(101̄0) hexagonal LiC₆ surface (P6/mmm), thickness t = 3.7 Å by PET-OMat-S (machine-learned potential) => surface energy γ 3.63 J/m2
trigonal Ga₂AlAs₂Sb (P3m1) by DFT-r2SCAN => ΔHf -0.39 eV per atom
LiAlS2 (P3m1), (11-20) surface, 11.3 Å film by DFT-PBE => VBM depth below vacuum 6.17 eV
(110) zinc blende ZnSe surface, thickness t = 11.8 Å by DFT-PBE => EA 3.67 eV [measured: electron affinity = 4.12 eV ((110) face, photoemission ionisation energy minus band gap)]
monoclinic SnGeSi₄O₁₂ (C2) by DFT-PBEsol => CBM effective mass 0.62 m_e
(110) orthorhombic Fe₃NiB₂ surface (Fmm2), thickness t = 7.0 Å by DFT (LDA) => mean NN distance 2.012 Å, vertical distance between the film's topmost and bottommost nuclei 6.214 Å, shortest interatomic distance 1.898 Å
(110) rock salt InTe surface, thickness t = 8.7 Å by revPBE+D3(BJ) (remark: doubtful) => surface energy γ 0.61 J/m2
hexagonal CsLuS₂ (P6₃/mmc) by PET-OMAD-S (machine-learned potential) => V/N 26.8 Å^3/atom